[DFT-PBEsol] Li3PS4(100) slab (space group I-42m, #121), 13.9 Å film: electron affinity = 3.63 eV
[DFT-PBEsol] CuPt-ordered InGaP2(11-20) slab (space group R3m, #160), 4.0 Å film: ⟨d_NN⟩ = 2.343 Å, separation of the film's two opposite outermost atomic planes = 2.653 Å, closest atom–atom distance = 2.285 Å
[DFT-PBE] Hf2ZrC3(10-10) slab (space group P-3m1, #164), 8.6 Å film: surface formation energy = 3.85 J/m2
[DFT-HSE06] MoSeS, freestanding sheet: calculated band-gap energy = 2.31 eV
[DFT-PBE] CdSnO3(001) slab (space group C2/m, #12), 7.0 Å film: VBM depth below vacuum = 7.66 eV
[DFT (LDA)] Al2In2BP5(010) slab (space group Cm, #8), 7.7 Å film: electron affinity = 4.40 eV
[rev-vdW-DF2] BiSb3Se4Te2, freestanding sheet: VBM depth below vacuum = 5.73 eV
[DFT (LDA)] IrCoSi2(001) slab (space group P21, #4), 18.5 Å film: work function φ = 4.79 eV
[DFT-PBEsol] B2 NiAl (space group Pm-3m), (110) surface, 10.2 Å film (remark: doubtful: it includes the strain energy of another functional's geometry): surface formation energy = 1.85 J/m2
[DFT-PBE] PtNiSi2(010) slab (space group Pmc21, #26), 17.6 Å film: work function φ = 4.69 eV
[DFT-PBE] zinc blende CdTe(110) slab (space group F-43m, #216), 11.3 Å film: electron affinity = 4.03 eV [lab value: CdTe (F-43m): electron affinity = 4.28 eV (p-type)]
[DFT-PBEsol] RhCo (space group P-6m2, #187), Ni dopant on a Co site, under +2% of biaxial strain in the (0001) plane, 5.56% Ni: DOS within ~0.4 eV of E_F = 1.252 states/eV per atom, spin polarization ratio near the Fermi energy = -8.73 %, total spin moment per cell = 42.78 μ_B, maximum atom-resolved spin moment = 1.939 μ_B
[DFT-PBEsol] Li4NF (space group I41/a), (001) surface, 9.8 Å film: VBM depth below vacuum = 2.48 eV
[MACE-MPA-0 (machine-learned potential)] NaLiTa2O6 (space group R3): Hill-averaged shear modulus G_H = 36.40 GPa, Hill Young's modulus E_H = 93.27 GPa, elastic stiffness constant C11 = 200.7 GPa, elastic stiffness constant C12 = 90.25 GPa, elastic stiffness constant C13 = 18.82 GPa, elastic stiffness constant C33 = 80.18 GPa
[EAM (force field)] NiCu3(11-20) slab (space group R-3m, #166), 6.2 Å film: surface formation energy = 2.42 J/m2
[DFT-PBE] YAlO3 (space group R32, #155), Mg dopant on an Al site, 1 in 8: total spin moment per cell = 0.996 μ_B, maximum atom-resolved spin moment = 0.081 μ_B
[DFT-PBEsol] Ti2IrNiSi2(100) slab (space group Pmn21, #31), 7.4 Å film: surface formation energy = 2.74 J/m2
[DFT-PBE] Na3AgI4 (space group P-43m, #215): average volume per atom = 43.2 Å³/atom
[PET-MAD-S 1.6 (machine-learned potential)] Cs2PbGeI6 (space group P4/m, #83): Hill-averaged shear modulus G_H = 8.42 GPa, Hill Young's modulus E_H = 21.70 GPa, Γ-point frequency of the computational cell's topmost phonon branch = 120.2 cm⁻¹, VRH Poisson's ratio = 0.288, longitudinal sound speed in the polycrystalline material = 2.444 km/s, polycrystalline shear wave velocity = 1.334 km/s
[HSE06@PBE] YGaSe3 (space group P3m1, #156), freestanding sheet, 1 layer (remark: doubtful): electron affinity = 6.22 eV
[DFT-PBEsol] Ni2In3 (space group P-3m1, #164): ΔE_f = -0.22 eV/atom [lab value: formation enthalpy = -103.6 kJ/mol (298.15 K, experimental value quoted from Schmid)]
[GFN1-xTB (tight binding)] Ga5SbP6 (space group P1, #1): average volume per atom = 22.6 Å³/atom
[DFT (LDA)] zinc-blende GaN (space group F-43m), (110) surface, 6.4 Å film: calculated band-gap energy = 1.55 eV [lab value: bulk GaN (zincblende, F-43m): band gap = 3.3 eV (0 K, direct)]
[MS2] Ga4PAs3 (space group Cm), (010) surface, 10.1 Å film (remark: doubtful: it includes the strain energy of another functional's geometry): surface formation energy = 0.74 J/m2